{"formula": "BaUON2", "sg": "P4/mmm, no. 123", "xc": "r²SCAN", "average volume per atom [Å³/atom]": 16.2}
{"formula": "Cs4CuP2Cl12", "sg": "C2/m", "xc": "r2SCAN+rVV10", "average volume per atom [Å³/atom]": 28.2}
{"formula": "Ta3RuRh2", "sg": "P4/mmm, no. 123", "xc": "r²SCAN", "average volume per atom [Å³/atom]": 15.7}
{"formula": "ScAgGe2", "sg": "P4/mmm, no. 123", "xc": "r²SCAN", "average volume per atom [Å³/atom]": 17.8}
{"formula": "KAc2PaSe6", "sg": "R3, no. 146", "xc": "r2SCAN+rVV10", "average volume per atom [Å³/atom]": 34.3}
{"formula": "CH3LaO7S", "sg": "P4_3, no. 78", "xc": "r2SCAN+rVV10", "average volume per atom [Å³/atom]": 10.9, "experiment": "volume = 11.18 Å³/atom (296 K, diffraction)"}
{"formula": "SrGaZr2N4", "sg": "Cmcm, no. 63", "xc": "r²SCAN", "average volume per atom [Å³/atom]": 13.3}
{"formula": "La5B4N9", "sg": "Pbcm, no. 57", "xc": "r²SCAN", "average volume per atom [Å³/atom]": 13.2}
{"formula": "Mg2PdZn2", "sg": "C2/c, no. 15", "xc": "r²SCAN", "average volume per atom [Å³/atom]": 16.5}
{"formula": "PaOAt3", "sg": "C2/m, no. 12", "xc": "r2SCAN+rVV10", "average volume per atom [Å³/atom]": 36.6}
{"formula": "Ba8Ag2In", "sg": "C2/m, no. 12", "xc": "r²SCAN", "average volume per atom [Å³/atom]": 46.6}
{"formula": "NiSnF4", "sg": "C2, no. 5", "xc": "r2SCAN+U+rVV10", "average volume per atom [Å³/atom]": 13.8}